Calculated properties

Task: estimate the r2SCAN+SOC result for GaNbTiHf (space group P4mm).
Answer: volume 18 Å³/atom

Task: estimate the vdW-DF result for ZnSnSeTe (space group P6_3mc).
Answer: lowest optical phonon at the zone centre (negative if imaginary) 11.12 cm⁻¹

Q: What does r2SCAN give for LaEuPo2 (space group P4/mmm) (+2.25% shear strain between [001] and [100]) (remark: without LO-TO splitting)?
A: The highest zone-center phonon frequency is 123 cm-1.

Task: estimate the r2SCAN result for Zr2HfGeC4 (space group P3m1) (remark: without LO-TO splitting).
Answer: highest zone-center phonon frequency 693 cm-1

Q: What does PBEsol give for delafossite PdCoO2 (space group R-3m) (-0.75% uniaxial strain along [1-100]) (remark: without LO-TO splitting)?
A: The highest zone-center phonon frequency is 687 cm-1.
As measured, unstrained PdCoO2 (delafossite, R-3m) has a highest zone-centre phonon of 730 cm⁻¹ (single crystal).

Task: estimate the HSE06 result for CrHfC (space group P3m1).
Answer: formation energy -0.2 eV/atom

Task: estimate the r2SCAN result for Cs2HfF6 (space group P-3m1).
Answer: volume 20 Å³/atom
Measurements on Cs2HfF6 (P-3m1) find a volume of 19.65 Å³/atom (diffraction).

Q: What does PET-OMAD-S (machine-learned potential) give for TiMoPd (space group P4/nmm)?
A: The formation energy is -0.4 eV/atom.